DFT (r2SCAN) predicts that trigonal In4AlGaAs4Sb2 (P3m1) ((2+2) SL) has a volume of 28.7 Å³ per atom.

DFT (r2SCAN) gives a nanosheet of SnS2 a calculated smallest direct gap of 2.167 eV.

rev-vdW-DF2 gives Mn2S2TeSe (P2/m) (2 + 2 superlattice) a volume of 19.9 Å³ per atom.

DFT (PBE) gives hexagonal Zr2SO (P-6m2) an energy of formation of -1.91 eV per atom.

DFT (r2SCAN) predicts that monoclinic ZrTiN2 (C2/m) has a mean distance from Zr to its 6 nearest neighbours of 2.243 Å.

DFT (LDA) predicts that monoclinic Ge4SSeTe2 (Pm) (remark: doubtful: the gap is so narrow that the bands may be inverted) has a mean electron mass of 0.29 electron masses.

DFT (PBE) gives monoclinic BiSb (P2/m) ((3+3) SL) a volume of 34.4 Å³ per atom.

PBEsol+SOC gives trigonal Pd3CoSe2Te2 (P3m1) a calculated band gap of 0.00 eV.

PBE+D3(BJ) gives a sheet of WSSe (two layers, turned 180°, S over a hollow) (remark: doubtful) an ionization potential of 4.33 eV.

DFT (PBE) gives Ti2PBr (P-6m2) a calculated band gap of 0.00 eV.

r2SCAN+D3(BJ)-ATM predicts that LaScNb2O8 (Cm) has a hole mass (harmonic mean over directions) of 3.591 m_e.

PBE0@PBE gives monoclinic SiGeN2O (Cm) ((1+1) SL) a calculated band gap of 5.98 eV.

vdW-DF-cx gives a nanosheet of InGaTe2 (180°-twisted bilayer, Te-on-Te stacking) (remark: doubtful) an electron affinity of 3.84 eV.

HSEsol gives cubic LaAlO3 a calculated band gap of 4.77 eV. Experimentally, LaAlO3 (R-3c) has a band gap of 5.6 eV (single crystal, optical measurement).

revPBE predicts that Zn2C2Co3Ni3 (R-3m) (1 + 1 superlattice) has a calculated band gap of 0.00 eV.

PBE+D3(BJ) gives monoclinic ZrCl4 (P2/c) a lattice constant a of 6.326 Å, a lattice constant b of 7.407 Å, a lattice constant c of 6.208 Å, a density of 2.808 g/cm³, a mean distance to the nearest neighbour of 2.395 Å and a β of the conventional cell of 108.7 °. As measured, it has a = 6.361, b = 7.407, c = 6.256 Å (X-ray diffraction, on the paper's own axes) and a density of 2.803 g/cm³ (monoclinic, 288 K).